Simulation summary

| crystal | space group | case | measured | method | remark | result |
|---|---|---|---|---|---|---|
| CdHgTe2 | Pmc21 | (110) surface, 4.0 Å film | - | DFT-PBEsol | - | ionization potential (IP) 5.18 eV |
| beta-Ge3N4 | - | S substituting for N (site 1 of 2), substitution level 1/16 | - | DFT-PBE | - | calculated widest band gap in the vicinity of the Fermi level 1.081 eV; calculated electronic gap between occupied and empty levels 0.000 eV |
| chalcopyrite ZnSnP2(1 1 0) slab | - | 4.0 Å slab | ZnSnP2 (chalcopyrite, I-42d): electron affinity 4.25 eV | DFT-PBEsol | - | EA 4.28 eV |
| ordered SnSe0.5Te0.5(11-20) slab | No. 166 | 8.7 Å slab | - | revPBE | - | ionization potential (IP) 4.54 eV |
| Y2O2Te | No. 139 | - | - | MACE-MPA-0 (machine-learned potential) | - | volume 19.3 A^3/atom |
| BiSbSe3(1 0 0) slab | No. 62 | 17.4 Å slab | - | WC | - | EA 4.30 eV |
| Y2ClF(11-20) slab | No. 160 | 7.4 Å slab | - | DFT-PBE | - | EA 2.86 eV |
| ordered Bi2S1.5Te1.5 | No. 8 | - | - | DFT-PBEsol | - | volume 29.1 A^3/atom |
| Li2GeO3(1 0 0) slab | No. 36 | 4.8 Å slab | - | MACE-MPA-0+D3(BJ) (machine-learned potential) | - | surface formation energy 0.88 J/m2 |
| ScGaO3 | R3c | - | - | HSE03 | doubtful: it includes the strain energy of another functional's geometry | ΔH_mix relative to Sc2O3 (R-3c) and Ga2O3 (R-3c) 25.32 meV per atom |
| alpha-CuInSe2(1 1 0) slab | - | 4.1 Å slab | CuInSe2 (I-42d): ionisation energy 5.65 eV (single crystal, (011) face, photoelectron spectroscopy) | DFT-PBEsol | - | ionization potential (IP) 5.32 eV |
| ordered In0.5Ga0.5As0.25P0.75 | No. 6 | - | - | PET-OMat-S (machine-learned potential) | - | formation energy from the elements -0.30 eV atom⁻¹ |
| Ti3CN2 | Cmmm | - | - | DFT-r2SCAN | - | lattice parameter along the a axis 4.264 Å; b 12.81 Å; c-axis length 4.270 Å; density 5.228 g/cm3; average distance from each atom to its closest neighbor 2.126 Å; shortest interatomic distance 2.121 Å |
| ordered Mg0.5Zn0.5Al2O4 | No. 216 | neutral O vacancy (next to 3 Al and 1 Mg), 28-atom supercell, referenced to the pure elements | - | DFT-PBE | - | formation energy 6.62 eV |
| intermetallic AgCu2Sn(1 0 0) slab | No. 31 | 6.7 Å slab | - | DFT-PBEsol | - | average distance from each atom to its closest neighbor 2.673 Å; slab thickness d between the centres of the outermost atoms 4.878 Å; shortest interatomic distance 2.624 Å |
| ordered Sc0.5Al0.5N(1 1 0) slab | No. 123 | 8.6 Å slab | - | SCAN | - | ionization potential (IP) 3.76 eV |